revPBE predicts that cubic FeRu (space group Pm3̄m, no. 221) has a bulk elastic modulus of 194 GPa.
PBEsol+D3(BJ) predicts that tetragonal bismuth oxyselenide (space group I4/mmm, no. 139) (-0.8% [001] uniaxial strain) (remark: without LO-TO splitting) has a highest Γ-point phonon frequency of 466 cm⁻¹.
PET-OMat-S (machine-learned potential) gives hexagonal LiGd₂ZnIn₂ (space group P6̄m2, no. 187) a heat of formation of -0.39 eV/atom.
PBE+U predicts that monoclinic KNi₂F₆ (space group C2/c, no. 15) has a maximum local spin moment of 2.310 Bohr magnetons.
GGA-PBE predicts that orthorhombic InSnO₃Br (space group Pmmm, no. 47) (+1.6% biaxial strain parallel to (001)) (remark: doubtful) has a D(E) averaged from about 0.2 eV below to about 0.2 eV above EF of 0.162 states/eV per atom.
DFT-LDA predicts that SrSnSi2 (space group P4/mmm) (at 0.5 GPa) has a calculated VBM–CBM gap of 0.00 eV.
GGA-PBEsol gives trigonal Mn₂NCl (space group P3m1, no. 156) (spin-polarized, FM) a D(E) averaged from about 0.2 eV below to about 0.2 eV above EF of 0.798 states/eV per atom, a mean magnitude of the group velocity on the Fermi surface of 1.883 10⁵ m/s, a spin polarization near the Fermi level of 62.78 % and a maximum local spin moment of 2.481 Bohr magnetons.
PET-OMat-S (machine-learned potential) predicts that monoclinic Ag₅CuSn₂ (space group Pm, no. 6) (-2.4% [001] uniaxial strain) has a V/N of 18.7 Å^3/atom.
PBE+D3(BJ) gives trigonal ZrHfSe₄ (space group P3̄m1, no. 164) a ρ of 6.680 g/cm^3, an average nearest-neighbour interatomic distance of 2.676 Å, a cell length a of 3.725 Å, a unit-cell edge length c of 24.23 Å and an average distance from the Hf site to its 6 nearest neighbors of 2.669 Å.
GGA-PBEsol gives orthorhombic Al₅AsSb₄ (space group Imm2, no. 44) (remark: doubtful: it includes the strain energy of another functional's geometry) a heat of formation of -0.14 eV/atom.
HSE06@PBE predicts that a sheet of plumbic oxide has an E_vac − E_CBM of 7.03 eV.
HSE gives open-framework elemental silicon (Si24) (space group Cmcm, no. 63) (-1.5% biaxial strain parallel to (001)) a calculated VBM–CBM gap of 1.03 eV. In experiments on unstrained Si (Si24, orthorhombic, Cmcm), the band gap is 1.3 eV (direct, approximate value).
optB88-vdW predicts that 3C-carborundum (remark: doubtful: it includes the strain energy of another functional's geometry) has a ΔE (vs. R3m phase) of -1.30 meV/atom.
PET-OMAD-S (machine-learned potential) gives trigonal AsCuS₂ (space group P3m1, no. 156) a C44 of 23.11 GPa, a ν_VRH of 0.362, a polycrystalline longitudinal elastic wave velocity vl of 5.151 km/s, an aggregate shear-wave velocity VS of 2.393 km/s and a Debye temperature derived from elastic moduli of 308.1 K.
HSE06@PBE gives tetragonal LiBiSe₂ (space group P4mm, no. 99) a calculated VBM–CBM gap of 0.53 eV.
GGA-PBEsol gives AuSbO2 (space group R-3m) (at 10 GPa) a V/N of 15.6 Å^3/atom.
HSE06@PBE predicts that rhombohedral germanium(IV) oxide (space group R32, no. 155) has a calculated minimum direct band gap of 5.007 eV. In the lab, GeO2 (rutile, P42/mnm) shows a band gap of 4.68 eV.
GGA-PBE gives a sheet of Ge₂TeSe (uniaxial Δa/a0 = +1%, with a the shortest lattice vector) an E_vac − E_CBM of 3.59 eV.
rVV10 predicts that WMoSTe3 (space group P3m1) (-1.2% uniaxial strain along [1-100]) has a strain energy Es of 1.455 meV/atom and a stress along the uniaxial loading direction (positive for tension) of -1.602 GPa.
rigid-ion Morse (force field) predicts that hexagonal Mg₂ZnO₃ (space group P6̄m2, no. 187) (ε = +2.4% along [11̄00], all other strain components zero) has a strain energy Es of 3.507 meV/atom and a stress along the uniaxial loading direction (positive for tension) of 4.142 GPa.
PET-OMat-S (machine-learned potential) gives tetragonal MnFe₃Pd₂Pt₂ (space group P4mm, no. 99) a bulk elastic modulus of 155 GPa.
GGA-PBE predicts that monoclinic Pb₃ZrNb₂O₉ (space group Pm, no. 6) has a V/N of 14.2 Å^3/atom.
optB88-vdW predicts that NaSb (space group P21/c) has a V/N of 30.0 Å^3/atom. Measurements on NaSb (P21/c) find a volume of 29.80 Å³/atom (diffraction).
SevenNet-l3i5 (machine-learned potential) gives Ga3Al3P4As2 (space group Pmm2) a softest optical mode frequency at q = 0 (negative if unstable) of 60.32 cm⁻¹.